Calculated properties

Q: What does HSE06 give for C (C2/m, monoclinic)?
A: The computed band gap is 4.90 eV.
Experiment gives C (diamond, Fd-3m) a band gap of 5.4 eV (0 K).

Task: estimate the PBEsol result for Mg2 O4 Sn1 Zn1 (P2/m, monoclinic) (at 8 GPa).
Answer: computed band gap 0.42 eV

Q: What does SevenNet-l3i5 (machine-learned potential) give for Co4 Sb1 Sc5 (P4/mmm, tetragonal)?
A: The shear modulus (Hill average) is 19.43 GPa, the Young's modulus (Hill average) is 54.88 GPa, the elastic constant C11 is 147.0 GPa, the elastic constant C12 is 81.10 GPa, the elastic constant C13 is 79.67 GPa and the elastic constant C33 is 162.0 GPa.

Q: What does PET-OMat-S (machine-learned potential) give for Ba3 Ni1 O4 (R-3c, rhombohedral)?
A: The volume is 19.2 Å³ per atom.

Q: What does PBEsol give for Co2 Pd1 Ru1 (P21/m, monoclinic)?
A: The mean distance from the Ru site to its 12 nearest neighbours is 2.627 Å.

Q: What does r2SCAN+D3(BJ) give for C8H8O2Te2 (P-1, triclinic)?
A: The lattice constant a is 3.872 Å, the lattice constant b is 5.852 Å, the lattice constant c is 10.39 Å, the density is 2.817 g/cm³, the mean distance to the nearest neighbour is 1.243 Å and the shortest distance from O to its first shell of neighbours is 1.242 Å.

Task: estimate the HSE12 result for B2 Se1 Sn4 Te1 (P-6m2, hexagonal).
Answer: volume 20.3 Å³ per atom

Task: estimate the vdW-DF3-opt1 result for Ag3ZrSe4 (Fmm2).
Answer: density of states within about 0.4 eV of the Fermi level 0.632 states/eV per atom

Q: What does WC give for Ca1 Cu1 La1 S1 Se2 (Cmcm, orthorhombic)?
A: The volume is 23.0 Å³ per atom.

Q: What does HSE06 give for Be1 Se3 Sn1 Zn1 (P3m1, trigonal)?
A: The computed smallest direct gap is 2.218 eV.

Q: What does AM05 give for In1 O4 Ta1 (Cmcm, orthorhombic)?
A: The hole mass (harmonic mean over directions) is 1.458 m_e.

Q: What does PBEsol give for Nb2 Pd1 Te4 (C2/m, monoclinic)?
A: The volume is 22.9 Å³ per atom.

Task: estimate the SevenNet-l3i5 (machine-learned potential) result for Al1 C1 O1 Y1 (R-3m, rhombohedral).
Answer: volume 13.5 Å³ per atom

Q: What does PBEsol give for F3 Ga1 H3 N1 (Aem2, orthorhombic) (+0.75% biaxial strain in the (010) plane)?
A: The volume is 9.1 Å³ per atom.
Experiment gives unstrained F3 Ga1 H3 N1 (Aem2) a volume of 9.14 Å³/atom (diffraction).

Task: estimate the r2SCAN result for ordered SnS0.25Se0.75 (C2/m, monoclinic) (-1.6% uniaxial strain along [001]).
Answer: volume 26.4 Å³ per atom

Task: estimate the MACE-MPA-0 (machine-learned potential) result for Cr1 Ir6 Ru2 (C2/m, monoclinic) (remark: without LO-TO splitting).
Answer: highest zone-center phonon frequency 234 cm⁻¹

Task: estimate the PBEsol result for Pt8Al (I4/mmm) (-1% uniaxial strain along [001]).
Answer: density of states within about 0.2 eV of the Fermi level 0.911 states/eV per atom, energy relative to the unstrained cell 0.669 meV/atom and uniaxial stress, positive in tension -1.458 GPa

Q: What does RS-DDH give for Hg1 K1 Rb1 Te1 (F-43m, cubic)?
A: The computed smallest direct gap is 2.695 eV.

Task: estimate the MEAM (force field) result for Fe1 Mn3 Ni3 (R3m, rhombohedral) (+1.6% uniaxial strain along [0001], other dimensions held).
Answer: energy relative to the unstrained cell 2.288 meV/atom and uniaxial stress, positive in tension 3.825 GPa

Task: estimate the PBEsol result for Al1 Co1 Ru1 Zr1 (F-43m, cubic).
Answer: volume 14.3 Å³ per atom

Q: What does r2SCAN give for B1 Cu2 Se4 Tl1 (Ama2, orthorhombic)?
A: The volume is 21.2 Å³ per atom.

Task: estimate the PBEsol result for UPTe (P4/nmm).
Answer: volume 22.5 Å³ per atom
When UPTe (I4/mmm) is measured, the volume is 23.85 Å³/atom (diffraction).

Task: estimate the PET-MAD-S 1.6+D3(BJ) (machine-learned potential) result for β-RbCuC2.
Answer: shear modulus (Hill average) 17.22 GPa, Young's modulus (Hill average) 44.19 GPa, elastic constant C11 31.46 GPa, elastic constant C12 20.10 GPa, elastic constant C13 -9.06 GPa and elastic constant C33 340.2 GPa

Q: What does rVV10 give for C6H23N3NiO7Te (P-1, triclinic)?
A: The net magnetic moment is 0.05 μB per atom.

Q: What does HSE12s+SOC give for tetragonal SrCuO2 (at 2 GPa)?
A: The volume is 12.8 Å³ per atom.

Q: What does SevenNet-0 (machine-learned potential) give for Pd3 Sc4 (R-3m, rhombohedral) (remark: without LO-TO splitting)?
A: The highest zone-center phonon frequency is 175 cm⁻¹.

Task: estimate the optB88-vdW result for Nb2 Se3 (P21/m, monoclinic) (+3.6% biaxial strain in the (100) plane, other dimensions held).
Answer: density of states within about 0.2 eV of the Fermi level 0.566 states/eV per atom

Q: What does PBEsol give for Cu1 P2 U1 (I4/mmm, tetragonal) (+4.5% biaxial strain in the (001) plane)?
A: The net magnetic moment is 0.35 μB per atom.
In the lab, Cu1 P2 U1 (I4/mmm) shows a net moment of 0.245 μB/atom (by magnetic measurements, on a single crystal).

Task: estimate the LDA result for As1 Cu3 S4 (I-42m, tetragonal).
Answer: computed band gap 0.00 eV
When As1 Cu3 S4 (I-42m) is measured, the band gap is 1.2 eV.

Q: What does MACE-MPA-0 (machine-learned potential) give for Ru3 Zn1 (Imm2, orthorhombic)?
A: The formation energy is 0.12 eV per atom.

Task: estimate the PBEsol result for C1 N3 V2 Zr2 (Cmmm, orthorhombic) (on the lattice of Ti2V2CN3).
Answer: density of states within about 0.2 eV of the Fermi level 0.481 states/eV per atom

Task: estimate the r2SCAN result for Al10 Nb1 Ni2 Ta1 Ti2 (I4/mmm, tetragonal).
Answer: density of states within about 0.4 eV of the Fermi level 0.635 states/eV per atom, spin polarisation near the Fermi level 6.17 % and largest spin moment on one atom 0.606 μB